Simulation summary

When monoclinic La6 N2 O2 S3 Se1 in No. 8 is calculated with SevenNet-0 (machine-learned potential), the volume is 23 Å3/atom.
We ran SevenNet-0 (machine-learned potential) on fluorite-type PtGa₂ (under uniaxial strain of -1% in the [001] direction) and found that its volume is 18 Å3/atom. In experiments on unstrained PtGa2 (Fm-3m), the volume is 17.21 Å³/atom (diffraction).